First-principles data

TaNb2 (space group #69), -1.6% equibiaxial strain in (001)
functional: DFT-PBE
a-axis length: 3.258 Å
unit-cell parameter b: 4.623 Å
unit-cell edge length c: 14.35 Å
crystal density: 11.27 g/cm3
⟨dNN⟩: 2.828 Å
minimum distance from Nb to its nearest neighbors: 2.828 Å

NbMoN2 (space group P-6m2), at 7.5 GPa
functional: DFT-PBEsol
a-axis length: 2.870 Å
unit-cell edge length c: 5.642 Å
crystal density: 8.947 g/cm3
⟨dNN⟩: 2.167 Å
minimum distance from Nb to its nearest neighbors: 2.194 Å
d_max from Nb to its first coordination shell: 2.194 Å

VSn2 (space group #181), ε_[0001] = +1.2%, uniaxial
functional: DFT-PBEsol
a-axis length: 5.198 Å
unit-cell edge length c: 7.372 Å
crystal density: 8.328 g/cm3
⟨dNN⟩: 2.873 Å
minimum distance from Sn to its nearest neighbors: 2.873 Å
d_max from Sn to its first coordination shell: 3.051 Å

CdSn3Cu2O6 (space group #99), -0.75% equibiaxial strain in (001)
functional: PBE+D3(BJ)
a-axis length: 3.856 Å
unit-cell edge length c: 11.85 Å
crystal density: 6.520 g/cm3
⟨dNN⟩: 2.099 Å
minimum distance from Sn to its nearest neighbors: 2.215 Å
d_max from Sn to its first coordination shell: 2.296 Å

Mo2Co2NiSi4 (space group #156)
functional: DFT-PBEsol
a-axis length: 3.746 Å
unit-cell edge length c: 9.959 Å
crystal density: 6.596 g/cm3
⟨dNN⟩: 2.314 Å

SrFe3Ge (space group #129)
functional: DFT-PBE
a-axis length: 5.723 Å
unit-cell edge length c: 5.373 Å

Nd2Fe3MnGe4 (space group #115)
functional: DFT-PBE
a-axis length: 4.069 Å
unit-cell edge length c: 10.40 Å

gallium(II) telluride, atomically thin sheet
functional: DFT (r2SCAN)
a-axis length: 4.087 Å
⟨dNN⟩: 2.554 Å
vertical distance between the top and bottom atoms: 4.948 Å
minimum distance from Ga to its nearest neighbors: 2.433 Å
d_max from Ga to its first coordination shell: 2.674 Å

YBCO (YBa2Cu3O7), +1% uniaxial strain along [100]
functional: DFT (r2SCAN)
a-axis length: 3.851 Å
unit-cell parameter b: 3.864 Å
unit-cell edge length c: 11.60 Å
crystal density: 6.410 g/cm3
⟨dNN⟩: 2.082 Å
minimum distance from Y to its nearest neighbors: 2.387 Å
experiment: YBa2Cu3O7 (Pmmm): a = 3.813, b = 3.88, c = 11.633 Å (diffraction, on the paper's own axes); unstrained YBa2Cu3O7 (Pmmm): density = 6.38 g/cm³ (theoretical (fully dense) density)

CaSnHf2O6 (space group #123), at 2 GPa
functional: DFT-PBEsol
a-axis length: 4.080 Å
unit-cell edge length c: 8.169 Å
crystal density: 7.470 g/cm3
⟨dNN⟩: 2.202 Å
⟨d⟩ from the Ca site to its 12 NNs: 2.851 Å

rock-salt rubidium iodide (space group #225), at 1 GPa
functional: DFT (r2SCAN)
a-axis length: 7.222 Å
crystal density: 3.745 g/cm3
⟨dNN⟩: 3.611 Å
minimum distance from Rb to its nearest neighbors: 3.611 Å
d_max from Rb to its first coordination shell: 3.611 Å
(V − V0)/V0: -7.212 %
experiment: RbI (Fm-3m) at ambient pressure: a = 7.34 Å (298 K); RbI (NaCl type, Fm-3m) at ambient pressure: density = 3.55 g/cm³

LiAlNb2O6 (space group Pmm2), at 8 GPa
functional: DFT (r2SCAN)
a-axis length: 2.922 Å
unit-cell parameter b: 9.369 Å
unit-cell edge length c: 3.949 Å
crystal density: 4.850 g/cm3
⟨dNN⟩: 1.839 Å
minimum distance from Li to its nearest neighbors: 2.152 Å

Pt2Ge3 (space group Pnma), +0.8% uniaxial strain along [001]
functional: DFT (r2SCAN)
a-axis length: 16.35 Å
unit-cell parameter b: 3.452 Å
unit-cell edge length c: 6.255 Å
crystal density: 11.44 g/cm3
⟨dNN⟩: 2.505 Å
minimum distance from Ge to its nearest neighbors: 2.495 Å

Mn3Fe3Sn2 (space group P-6m2), +0.5% biaxial strain in the (0001) plane
functional: DFT-PBEsol
a-axis length: 5.419 Å
unit-cell edge length c: 4.175 Å
crystal density: 8.911 g/cm3
⟨dNN⟩: 2.499 Å
minimum distance from Mn to its nearest neighbors: 2.433 Å
d_max from Mn to its first coordination shell: 2.985 Å

ordered W0.375Mo0.625N (space group #187), -1.5% equibiaxial strain in (0001)
functional: DFT (r2SCAN)
a-axis length: 2.805 Å
unit-cell edge length c: 23.18 Å
crystal density: 12.02 g/cm3
⟨dNN⟩: 2.148 Å
minimum distance from Mo to its nearest neighbors: 2.125 Å
d_max from Mo to its first coordination shell: 2.208 Å

MnNiSnO4 (space group #74)
functional: PBE+U
a-axis length: 6.266 Å
unit-cell parameter b: 12.53 Å
unit-cell edge length c: 8.808 Å

wurtzite cadmium(II) telluride (space group #186), +1.6% equibiaxial strain in (0001)
functional: DFT-PBEsol
a-axis length: 4.642 Å
unit-cell edge length c: 7.402 Å
crystal density: 5.771 g/cm3
⟨dNN⟩: 2.813 Å
minimum distance from Cd to its nearest neighbors: 2.813 Å
d_max from Cd to its first coordination shell: 2.823 Å
experiment: unstrained CdTe (wurtzite, P63mc): a = 4.57, c = 7.47 Å (298 K), density = 5.9 g/cm³ (300 K)

Mg3FeSi2O8 (space group #26)
functional: DFT (r2SCAN)
a-axis length: 6.016 Å
unit-cell parameter b: 4.750 Å
unit-cell edge length c: 10.23 Å
crystal density: 3.554 g/cm3
⟨dNN⟩: 1.754 Å
minimum distance from Mg to its nearest neighbors: 2.049 Å

Sb2SSeI2 (space group #31), ε_[010] = +2.4%, uniaxial
functional: PBE+D3(BJ)
a-axis length: 4.074 Å
unit-cell parameter b: 8.755 Å
unit-cell edge length c: 10.19 Å
crystal density: 5.561 g/cm3
⟨dNN⟩: 2.761 Å
minimum distance from S to its nearest neighbors: 2.505 Å

GaAl5N6 (space group #157), -1% equibiaxial strain in (11-20)
functional: DFT-PBE
a-axis length: 5.410 Å
unit-cell edge length c: 5.011 Å
crystal density: 3.745 g/cm3
⟨dNN⟩: 1.898 Å
minimum distance from N to its nearest neighbors: 1.885 Å
d_max from N to its first coordination shell: 1.971 Å

tetragonal lead titanium oxide (space group #99)
functional: DFT-PBEsol
a-axis length: 3.874 Å
unit-cell edge length c: 4.212 Å
crystal density: 7.961 g/cm3
⟨dNN⟩: 1.996 Å
experiment: a = 3.902, c = 4.143 Å (tetragonal perovskite), density = 7.82 g/cm³ (macedonite, tetragonal, natural mineral)

LiCdH2 (space group #123)
functional: DFT (r2SCAN)
a-axis length: 3.948 Å
unit-cell edge length c: 3.036 Å
crystal density: 4.260 g/cm3
⟨dNN⟩: 2.103 Å
minimum distance from Cd to its nearest neighbors: 1.974 Å
d_max from Cd to its first coordination shell: 1.974 Å

15R-carborundum
functional: DFT (LDA)
a-axis length: 3.067 Å
unit-cell edge length c: 37.63 Å
crystal density: 3.259 g/cm3
⟨dNN⟩: 1.878 Å
d_min(Si–any atom): 1.877 Å
experiment: a = 3.073 Å (15R), density = 3.21 g/cm³ (15R)

CdZnSnO4 (space group Imma), +0.8% biaxial strain in the (010) plane
functional: DFT-PBEsol
a-axis length: 6.221 Å
unit-cell parameter b: 6.373 Å
unit-cell edge length c: 9.142 Å
crystal density: 6.606 g/cm3
⟨dNN⟩: 2.063 Å
minimum distance from O to its nearest neighbors: 1.977 Å